Calculated properties

* ZnCdTi2O6 (R3, No. 146), (1,1) superlattice: DFT-PBEsol (remark: doubtful) conduction-band effective mass 2.30 m_0
* cubic calcium metagermanate perovskite: hybrid DFT (HSE06) cell parameter a 3.731 angstrom, D_calc 5.139 g cm⁻³, average nearest-neighbor distance 2.020 angstrom, mean nearest-neighbour (NN) distance of calcium for a coordination number of 12 2.638 angstrom [experiment: CaGeO3 (perovskite, Pnma): density = 5.17 g/cm³]
* ScHf2As (Cmcm, No. 63): DFT (r2SCAN) cell parameter a 3.554 angstrom, b lattice parameter 10.68 angstrom, unit-cell parameter c 8.635 angstrom, D_calc 9.664 g cm⁻³, average nearest-neighbor distance 2.753 angstrom, mean nearest-neighbour (NN) distance of arsenic for a coordination number of 9 2.828 angstrom
* Y4CdPdAg2 (P4/mmm, No. 123), (1,1) superlattice: LDA+SOC average DOS within approximately ±0.4 eV of the Fermi level 0.764 states/eV per atom
* MnCoGe (P63/mmc, No. 194): AM05 average DOS within approximately ±0.4 eV of the Fermi level 0.808 states/eV per atom, spin polarization near the Fermi level -11.88 %, largest single-site spin moment (m_max) 2.490 μB [experiment: ordered moment = 2.4 μB (hexagonal Ni2In-type, for Mn, NMR)]
* HfTi2N (Cmc21): SevenNet-0 (machine-learned potential) volume 15 Å³ per atom
* MnCoRu4Sb2 (P4/mmm, No. 123), (1,1) superlattice: DFT-PBEsol volume 14 Å³ per atom
* GeSSe (C2/m, No. 12): SCAN+rVV10 conduction-band effective mass 0.55 m_0
* HfTiS4 (P-6m2, No. 187), (1,1) superlattice: r2SCAN+rVV10 (remark: doubtful: it includes the strain energy of another functional's geometry) formation energy -1.5 eV/atom
* magnesium metastannate (MgSnO3) (Cmcm, No. 63): hybrid DFT (HSE06) computed Eg 3.8 eV [experiment: MgSnO3 (phase not stated): optical gap = 3.38 eV (film, direct allowed, spray-deposited from 1:1 Mg:Sn solution, annealed at 500 C, Tauc plot)]
* MoFePt2 (P4/mmm): DFT-PBEsol elastic tensor component C11 524.5 GPa, elastic tensor component C12 85.68 GPa, elastic tensor component C13 179.7 GPa, elastic tensor component C33 405.8 GPa, elastic tensor component C44 157.1 GPa, highest phonon frequency at q = 0 for the cell used in the calculation 259.3 cm⁻¹
* SnGeO4 (Cmmm, No. 65): HSE06+BSE reflectance (589 nm) 12.06 %, refractive index at 589 nm 2.064
* TaVNi6 (Pmm2), 1 + 1 superlattice: DFT-PBEsol volume 11 Å³ per atom
* TiMnV4Mo2 (Pmmn, No. 59), (2,2) superlattice: PET-OMat-S (machine-learned potential) volume 14 Å³ per atom
* SnGeSe4 (P2221, No. 17), (2,2) superlattice: r2SCAN+D3(BJ) onset energy of strong light absorption (abs. coeff. 10/μm) 2.357 eV, reflectance (589 nm) 28.55 %, refractive index at 589 nm 3.291, imaginary part of the refractive index at 589 nm 0.094, refractive index at 193 nm 1.866, imaginary part of the refractive index at 193 nm 1.762
* ZrTaC2 (R-3m), 1 + 1 superlattice: r2SCAN+rVV10 average DOS within approximately ±0.4 eV of the Fermi level 0.260 states/eV per atom
* OsAl2 (Pnma, No. 62): DFT (r2SCAN) D_calc 9.693 g cm⁻³, average nearest-neighbor distance 2.580 angstrom, cell parameter a 5.049 angstrom, b lattice parameter 4.165 angstrom, unit-cell parameter c 7.957 angstrom, mean nearest-neighbour (NN) distance of osmium for a coordination number of 10 2.643 angstrom
* TaCo2 (Cmmm, No. 65): DFT-PBEsol computed Eg 0.0 eV
* titanium(II) selenide (TiSe) (P-6m2, No. 187): GFN1-xTB (tight binding) volume 18 Å³ per atom [experiment: TiSe (P63/mmc): volume = 17.06 Å³/atom (diffraction)]
* Zn2VS4 (I-4, No. 82): WC average DOS within approximately ±0.4 eV of the Fermi level 0.315 states/eV per atom, spin polarization near the Fermi level 92.14 %, largest single-site spin moment (m_max) 0.919 μB
* Cs2SnGeCl2Br4 (Cm, No. 8), (2,2) superlattice: DFT-PBEsol (remark: doubtful: differences from other cells or methods may come from unequal k-meshes, smearings or other settings) formation energy -1.3 eV/atom
* MgMnMo2O8 (P2, No. 3), (1,1) superlattice: SevenNet-0 (machine-learned potential) Debye temperature derived from elastic moduli 401.9 K
* YBiO4 (C2/c, No. 15): DD-RSH-CAM+SOC computed Eg 3.6 eV
* TiSnO4 (Pca21, No. 29), (2,2) superlattice: DFT (r2SCAN) volume 11 Å³ per atom